crystal  symmetry  case  observed  functional  remark  result
arsenic(V) oxide  No. 43  biaxially strained by +1.2% in the (100) plane  unstrained As2O5 (P212121): volume 12.07 Å³/atom (diffraction)  DFT (PBEsol)  -  V/N 15.7 Å^3/atom
ordered ZnS₀.₅Se₀.₅  No. 156  biaxially strained by +0.5% in the (0001) plane  -  r2SCAN meta-GGA  -  directional harmonic mean hole mass ⟨1/mh*⟩⁻¹ 0.378 m_e; strain energy per atom 0.477 meV/atom; avg. in-plane stress (+ = tension) 0.716 GPa
ordered Ta₀.₂₅Nb₀.₇₅N  No. 187  uniaxial strain ∥ [0001]: -1.5%  -  PET-OMAD-S (machine-learned potential)  -  V/N 10.6 Å^3/atom
ordered Hf₀.₇₅Zr₀.₂₅O₂  No. 1  -  -  MACE-MPA-0 (machine-learned potential)  without LO-TO splitting  top zone-centre optical mode 694 cm-1
MgCd₅Se₆  No. 164  -  -  DFT (PBEsol)  doubtful  N(E) within ~0.4 eV of EF 0.134 states/eV per atom
Pd₃Pt₅Si₈  No. 6  external pressure of 1.5 GPa  -  LAK  -  N(E) within ~0.4 eV of EF 0.231 states/eV per atom
Sn₈AgAu  No. 21  -  -  DFT (PBEsol)  -  N(E) within ~0.2 eV of EF 0.461 states/eV per atom
LuH₃O₃  No. 173  +3% biaxial strain parallel to (112̄0), zero out-of-plane strain  -  DFT (PBEsol)  -  avg. in-plane stress (+ = tension) 5.696 GPa
scandium niobate  No. 65  applied [100]–[001] shear of +3.6%  -  SCAN  -  CBM effective mass 0.87 m_e
ordered Cd₀.₅Zn₀.₅O  No. 156  biaxially strained by -0.5% in the (0001) plane  -  SCAN  -  calculated band-gap energy 0.32 eV
ReTi₃S₇Te  No. 156  -  -  r²SCAN+rVV10  -  total magnetic moment per atom 0.07 μ_B/atom
Zn₄SSe₂Te  No. 8  -  -  DFT (PBEsol)  -  enthalpy of formation -0.61 eV/atom
MoTaS₂Se₂  No. 187  biaxially strained by +2.4% in the (0001) plane  -  r²SCAN+D3(BJ)  -  lowest q = 0 optical phonon frequency ν_opt (minus sign if imaginary) 21.75 cm-1
AsTaF₈  No. 65  external pressure of 2 GPa  -  optB88-vdW  doubtful  directional harmonic mean hole mass ⟨1/mh*⟩⁻¹ 2.277 m_e
HfZrS4  C2/m  -  -  PET-OMat-S+D3(BJ) (machine-learned potential)  -  V/N 21.7 Å^3/atom
HfZr2S6  Immm  -  -  DFT (PBEsol)  -  N(E) within ~0.2 eV of EF 0.203 states/eV per atom